Computed values

Task: estimate the r2SCAN result for HgMn in P4/mmm.
Answer: ΔE_f 0.04 eV atom⁻¹
Measurements on HgMn (Pm-3m) find a formation enthalpy of -1 kcal/mol, or -0.0217 eV/atom.

Task: estimate the r2SCAN result for F7RbSc2 in Cmmm.
Answer: net magnetization 0.00 μB/atom

Q: What does r2SCAN0 give for yttrium metaphosphate (YP3O9) in C2221?
A: The V/N is 12.5 Å^3/atom.
Experiment gives YP3O9 (P21/m) a volume of 14.33 Å³/atom (diffraction).

Q: What does r2SCAN give for BePt3Sb2Ti3 in P3m1?
A: The ΔE_f is -0.76 eV atom⁻¹.

Task: estimate the r2SCAN result for Al2La2O11Sr3 in I4/mmm.
Answer: net magnetization 0.00 μB/atom

Q: What does r2SCAN give for Ca3HgTl in I4/mcm?
A: The ΔE_f is -0.46 eV atom⁻¹.

Q: What does r2SCAN give for F13K5Th2 in C2/m?
A: The theoretical direct gap E_g^dir is 6.51 eV.

Q: What does PBE give for H3KV in Pm-3m?
A: The largest local moment is 1.95 μB, the saturation magnetization is 0.00 T and the lowest energy among non-FM spin configurations, referenced to FM is -146 meV per magnetic atom.